SCAN+rVV10 run on Be2Cd2Zn3S7 (Cm), neutral S vacancy (V_S) (next to 1 Be, 1 Cd and 2 Zn), 42-atom host supercell finished: computed largest spacing between adjacent energy levels near the Fermi level = 2.421 eV, computed highest occupied to lowest unoccupied eigenvalue gap = 2.421 eV
r2SCAN run on Mg4Hg4SeSTe6 (Cm) finished: density ρ = 5.663 g cm⁻³, mean nearest-neighbour (NN) spacing = 2.706 angstrom, lattice constant a = 30.39 angstrom, lattice constant b = 4.531 angstrom, unit-cell parameter c = 7.827 angstrom, angle β between the conventional lattice vectors a and c = 104.9 degrees
SCAN run on Mg2RuH6(111) surface (Fm-3m), 15.2 Å slab (remark: doubtful: it includes the strain energy of another functional's geometry) finished: surface energy per unit area = 0.55 J m⁻²
r2SCAN+D3(BJ) run on Sn4PtS9Se (Cm), sheet, 1 layer (remark: doubtful) finished: ionization energy = 6.78 eV
PBEsol run on Sr-åkermanite (Sr2MgSi2O7) finished: electron effective mass = 0.44 m₀
r2SCAN run on LaYS3(010) surface (P21/m), 11.9 Å slab finished: conduction band minimum below the vacuum level = 3.63 eV
HSE06 run on V3Mo5N8 (P-6m2) finished: density of states within about 0.4 eV of the Fermi energy = 0.317 states/eV per atom
PBEsol run on SrCa7 (Fm-3m), Y incorporated on the Sr sublattice (Y_Sr), 1/4 substitution finished: substitution energy E_sub = 0.39 eV
HSE06 run on PtGeTe(010) surface (Pca21), 6.3 Å slab finished: computed energy gap = 0.90 eV
HSE06 run on Sr6Pt2Pd(11-20) surface (P-31m), 11.0 Å slab (remark: doubtful: it includes the strain energy of another functional's geometry) finished: surface energy per unit area = 0.59 J m⁻²
PBEsol run on Nb5B2As (Fmmm), neutral Nb vacancy (14-fold site), 32-atom cell finished: density of states within about 0.4 eV of the Fermi energy = 0.430 states/eV per atom
LDA run on HfZr3Au2 (P4mm) (remark: doubtful: it includes the strain energy of another functional's geometry) finished: heat of formation = -0.44 eV atom⁻¹
r2SCAN+D3(BJ) run on In4Se3S (P-3m1), neutral S vacancy (V_S), 48-atom cell, chemical potentials of the pure elements finished: defect formation enthalpy ΔHf = 2.96 eV
HSE06 run on Mg3ZnO4 (C2/c), neutral O vacancy (V_O) (next to 4 Mg and 2 Zn), 32-atom cell, chemical potentials of the pure elements (remark: doubtful: it includes the strain energy of another functional's geometry) finished: defect formation enthalpy ΔHf = 5.75 eV
HSE06 run on Ti2MoPd (Fm-3m), neutral Pd vacancy (V_Pd), 32-atom host supercell finished: density of states within about 0.4 eV of the Fermi energy = 0.433 states/eV per atom
vdW-DF3-opt1 run on HfNi4P2(001) surface (P42/mnm), 8.8 Å slab (remark: doubtful: it includes the strain energy of another functional's geometry) finished: surface energy per unit area = 2.27 J m⁻²
DD-RSH-CAM run on MnC6N6H8O2 (C2/m) finished: computed largest spacing between adjacent energy levels near the Fermi level = 7.961 eV, computed highest occupied to lowest unoccupied eigenvalue gap = 7.961 eV, largest atomic spin magnetic moment = 4.542 μ_B
PET-OMat-S (machine-learned potential) run on Mg3Y3Cu2Ga (P-62m) (remark: without LO-TO splitting) finished: highest optical phonon frequency at Γ = 258 cm^-1
PBEsol run on LiAlSi2O6 (C222), neutral Al self-interstitial (Al_i), 40-atom host supercell finished: total spin moment ms of the cell = 1 μ_B, largest atomic spin magnetic moment = 0.055 μ_B
DSH run on Rh2O3(II)-type Al2O3 finished: computed largest spacing between adjacent energy levels near the Fermi level = 9.269 eV, computed highest occupied to lowest unoccupied eigenvalue gap = 9.269 eV [experiment: Al2O3 (R-3c): band gap = 9.0 eV]
HSE06 run on Na2InBiI6 (R3), As incorporated on the Bi sublattice (As_Bi), 1/4 substitution finished: substitution energy E_sub = 1.51 eV
HSE06 run on Cs3InBr4 (I4/mmm) finished: computed energy gap = 3.79 eV
HSE06 run on Nb2CuCS2(11-20) surface (P3m1), 5.0 Å slab finished: density of states within about 0.2 eV of the Fermi energy = 0.220 states/eV per atom
mBEEF run on Ga6Sn (P4/nbm) finished: computed energy gap = 0.00 eV
r2SCAN run on MnIr2Ni6(001) surface (P-1), 5.4 Å slab (remark: not the ground state) finished: magnetization M = 1.04 μB/atom
DD-r2SCANH run on CsAgZrF6 (P312), neutral interstitial Ar atom (Ar_i), 27-atom host supercell finished: computed largest spacing between adjacent energy levels near the Fermi level = 9.165 eV, computed highest occupied to lowest unoccupied eigenvalue gap = 9.165 eV
r2SCAN+SOC run on TaAuAl (P4/nmm) finished: average volume per atom = 17.0 Å^3/atom
PBEsol run on Sc4PdGa3(110) surface (P4/mmm), 4.7 Å slab finished: computed energy gap = 0.00 eV
r2SCAN run on HfPdCu (P4/nmm), Ag incorporated on the Pd sublattice (Ag_Pd), 1/8 substitution finished: density of states within about 0.4 eV of the Fermi energy = 0.300 states/eV per atom
r2SCAN run on In4S3Se3 (C2), P incorporated on the Se sublattice (P_Se) (site 2 of 2), 1/9 substitution finished: lattice constant a = 11.75 angstrom, lattice constant b = 6.756 angstrom, unit-cell parameter c = 7.166 angstrom, average nearest-neighbor distance at the 4-coordinate dopant site = 2.637 angstrom, ΔV/V (per-atom volumes) = -0.491 %
HSE06 run on Sc4GeSe3 (I4/mmm), neutral interstitial N atom (N_i), 32-atom cell, chemical potentials of the pure elements (remark: doubtful: it includes the strain energy of another functional's geometry) finished: defect formation enthalpy ΔHf = 0.05 eV
r2SCAN+rVV10 run on Ti4NbAl5 (Cm) finished: density of states within about 0.4 eV of the Fermi energy = 0.711 states/eV per atom